formula & space group & functional & incompressibility [GPa] & lab value \\
\hline
ZrGeO4 & I41/a & optB86b-vdW & 217 & bulk modulus 238 GPa (high-pressure angle-dispersive powder X-ray diffraction) \\
α-Sc & - & rev-vdW-DF2 & 57 & bulk modulus 56.6 GPa (α, close-packed hexagonal, 300 K) \\
AlB2-type CrB2 & P6/mmm & r²SCAN & 228 & bulk modulus 228 GPa \\
Ca2N & R-3m & HSEsol, Reuss's bound, as under hydrostatic pressure & 35 & bulk modulus 45 GPa (synchrotron powder XRD in a diamond-anvil cell at room temperature) \\
Al & - & revTPSS & 87 & bulk modulus 70 GPa (approximate) \\
CeRhIn$_5$ & P4/mmm & GGA-PBEsol & 82 & bulk modulus 82.5 GPa (tetragonal HoCoGa5 type, single crystal, 300 K, resonant ultrasound spectroscopy) \\
GaSb & - & PBEsol, Reuss's bound at 300 K, on the crystal relaxed again in that & 50 & bulk modulus 58 GPa (zincblende, low-temperature limit) \\
LiCrGe$_2$O$_6$ pyroxene & - & RPBE & 87 & - \\
tetragonal TiBe$_{12}$ & - & PET-OMat, Reuss's bound at 300 K, on a structure that the potential relaxed and DFT didn't & 112 & bulk modulus 134 GPa (298 K, adiabatic) \\
monoclinic ZrO$_2$ & P2$_1$/c & PBE0, Reuss's bound, as under hydrostatic pressure & 200 & bulk modulus 159 GPa (powder, 298 K, synchrotron X-ray diffraction under hydrostatic pressure) \\
rocksalt CaSe & Fm$\bar{3}$m & HSE06+D3 & 57 & bulk modulus 51 GPa (equation of state) \\
rutile MnF$_2$ & P4$_2$/mnm & SCAN & 103 & bulk modulus 88.47 GPa (rutile, 300 K, isothermal, Hill average of single-crystal constants, pulse ultrasonic) \\